When ScSiGeTaO8 [I-4m2] is calculated with DFT (PBEsol), the volume is 11 Å3/atom.
We ran hybrid DFT (HSE06) on MgCdZn2Se4 [Cm] and found that its volume is 25 Å3/atom.
We ran DFT (r2SCAN) on La3Ir2PtSn3 [P-62m] and found that its volume is 23 Å3/atom.
We ran SevenNet-l3i5 (machine-learned potential) on LaHfSbO6 [P312] and found that its volume is 15 Å3/atom.
We ran DFT (r2SCAN) on Zn2SnSe2S2 [P2] and found that its volume is 24 Å3/atom.
When Au4Zn [R-3m] is calculated with DFT (r2SCAN), the volume is 17 Å3/atom.
We ran DFT (r2SCAN) on HfTaV2Ge2 [Cmcm] and found that its volume is 16 Å3/atom.
When SrCuBi [Cmcm] is calculated with DFT (PBEsol), the volume is 27 Å3/atom.
When La3Sc3As2S [Cm] is calculated with optB88-vdW, the volume is 26 Å3/atom.
When Ti6Pb2O [P-3m1] is calculated with DFT (r2SCAN), the volume is 17 Å3/atom.
We ran DFT (PBEsol) on Y5Ru4Ni [P4/mmm] and found that its volume is 19 Å3/atom.
We ran DFT (PBEsol) on Ir4Rh5 [I4/mmm] and found that its volume is 14 Å3/atom.
We ran SOGGA on LiAg3Cl4 [I-42m] and found that its volume is 24 Å3/atom.
We ran r2SCAN+SOC on LiCa2Y3S6 [C2/m] and found that its volume is 21 Å3/atom.
We ran PET-OMat-S (machine-learned potential) on titanium monosilicide (TiSi) [Cmcm] and found that its volume is 15 Å3/atom.
We ran DFT (r2SCAN) on SrScSb [P4/nmm] and found that its volume is 30 Å3/atom.
We ran DFT (LDA) on PbF3 [Fm-3m] and found that its volume is 22 Å3/atom.
When Ba3In2BiSb3 [Cm] is calculated with DFT (PBEsol), the volume is 36 Å3/atom.
When Ag4Al3GaSe8 [P1] is calculated with DFT (PBEsol), the volume is 24 Å3/atom.
When HfTiSnSe3S3 [Cm] is calculated with rev-vdW-DF2, the volume is 23 Å3/atom.
When GaAlTe3 [Cc] is calculated with PET-OMat-S (machine-learned potential), the volume is 33 Å3/atom.
When BaIrIn2 [Cmcm] is calculated with PET-MAD-S 1.6 (machine-learned potential), the volume is 26 Å3/atom. Measurements on BaIrIn2 (Cmcm) find a volume of 25.71 Å³/atom (diffraction).
We ran PET-OMAD-S (machine-learned potential) on Y2ScAu [Imm2] and found that its volume is 25 Å3/atom.
When LaCuAlSi2 [I-4m2] is calculated with r2SCAN+SOC, the volume is 18 Å3/atom.